First-principles data

* Mg4IBr7 (Cm): DFT-r2SCAN calculated energy gap 3.67 eV
* Cu2ZnSnO4 (P4mm), at 4.5 GPa: DFT-r2SCAN calculated energy gap 0.00 eV
* tetragonal perovskite PbTiO$_3$, uniaxially strained by +0.5% along [001]: DFT (LDA) calculated energy gap 1.62 eV
* AlB$_3$N$_4$ (P-6m2): PBE0 calculated energy gap 4.51 eV
* Ru2NiAl3 (Cmmm): DFT-PBE calculated energy gap 0.00 eV
* h-BN (P6$_3$/mmc), uniaxially strained by -1% along [11-20]: HSE06@PBE calculated energy gap 4.86 eV [experiment: unstrained BN (hexagonal, P63/mmc): band gap 5.95 eV]
* AsB3O6 (C2), +3% uniaxial strain along [001]: GW (G0W0 from PBE) calculated energy gap 6.77 eV
* SrTiN$_2$ (P4/nmm): DFT-HSE06 calculated energy gap 1.91 eV [experiment: band gap 1.63 eV (polycrystal, optical absorption edge)]
* PbAlGeH (P3m1), -1.5% uniaxial strain along [0001]: PBE+SOC calculated energy gap 0.00 eV
* ScAlO$_3$ (C2/m), (001)-plane biaxial strain: -0.8%: DFT-r2SCAN calculated energy gap 4.80 eV
* KLi2BN2 (I4/mmm), +1.5% biaxial strain in the (110) plane, other dimensions held: HSE06@PBE calculated energy gap 4.67 eV
* MgCdS2 (P4/mmm): DFT-HSE06 calculated energy gap 1.23 eV
* PbSi4CGe4 (R3m), at 3 GPa: DFT (LDA) calculated energy gap 0.00 eV
* Ba$_2$Sn$_2$Se$_3$S (I4/mmm), P = 1 GPa: DFT-HSE06 calculated energy gap 0.66 eV
* Ti$_2$SiGe (Pmmm): DFT (LDA) calculated energy gap 0.00 eV
* ReNCl$_4$ (I4), +2.4% [001] uniaxial strain, lateral dimensions fixed: HSE06@PBE calculated energy gap 2.10 eV